Calculated properties

SbVSe4 (P-6m2), -1% biaxial strain in the (0001) plane | LDA | net magnetization: 0.15 μB/atom
Fe9PtPd2 (No. 65) | LDA | net magnetization: 1.88 μB/atom
L10 FeNi (P4/mmm) | GGA-PBEsol | net magnetization: 1.60 μB/atom; vs measured: Fe0.5Ni0.5 (alloy, Fm-3m): saturation moment per atom = 1.69 μB (experimental value quoted from Swartzendruber et al.)
RePdAgIn (No. 216) | r²SCAN | net magnetization: 0.65 μB/atom
Mg2CrB6 (No. 191) | GGA-PBEsol | net magnetization: 0.14 μB/atom
Ir2NiCu (No. 187) | r²SCAN | net magnetization: 0.56 μB/atom
LaMn2PbO6 (No. 155) | r²SCAN | net magnetization: 0.70 μB/atom; vs measured: La0.5Pb0.5MnO3 (alloy, R-3c): saturation moment per atom = 0.63 μB (dc magnetometry)
MnPd (C2/m), at 3 GPa | GGA-PBE | net magnetization: 0.00 μB/atom
CoAg (No. 187), -3% uniaxial strain along [11-20], other dimensions held | GGA-PBE | net magnetization: 0.86 μB/atom
MnS (No. 194), at 15 GPa | GGA-PBE | net magnetization: 0.00 μB/atom
YMn6Sn4Ge2 (No. 191) | GGA-PBE | net magnetization: 0.94 μB/atom; vs measured: saturation moment per atom = 0.9846 μB (hexagonal, Ge on 2c, single crystal, 1.8 K, DC magnetization)
Ca2Fe2PbO7 (No. 36) | PBE+U | net magnetization: 0.00 μB/atom
Cu3Al3VO8 (No. 166) | r²SCAN | net magnetization: 0.07 μB/atom
EuAu5Si3 (No. 63) | PBE+U | net magnetization: 0.00 μB/atom
MnNiAgCd (No. 99), on the lattice of MnNiAgGa | LAK | net magnetization: 1.05 μB/atom
Sr2CuFeF9 (P21) | PBE+U | net magnetization: 0.31 μB/atom
KCrS2 (R-3m) | WC | net magnetization: 0.75 μB/atom
D022 VPt3 (I4/mmm), -3% uniaxial strain along [110] | SCAN | net magnetization: 0.25 μB/atom; vs measured: unstrained VPt3 (I4/mmm): saturation moment per atom = 0.025 μB (4.2 K, high-field magnetization to 150 kOe)
Fe3SSe2 (No. 187) | GGA-PBE | net magnetization: 1.13 μB/atom
ZnNi2O4 (Fd-3m), spins alternating (001) planes | GGA-PBE | net magnetization: 0.00 μB/atom
V4Ni4GaSi3 (No. 215), on the lattice of V4Ni4SnSi3 | GGA-PBE | net magnetization: 0.24 μB/atom
AlCo (Pm-3m), on the lattice of HfCo | GGA-PBEsol | net magnetization: 0.18 μB/atom
TiCo (No. 221), +1.5% biaxial strain in the (001) plane | r²SCAN (remark: doubtful) | net magnetization: 0.44 μB/atom
HfTi2VO8 (P2), +0.8% biaxial strain in the (010) plane | WC | net magnetization: 0.08 μB/atom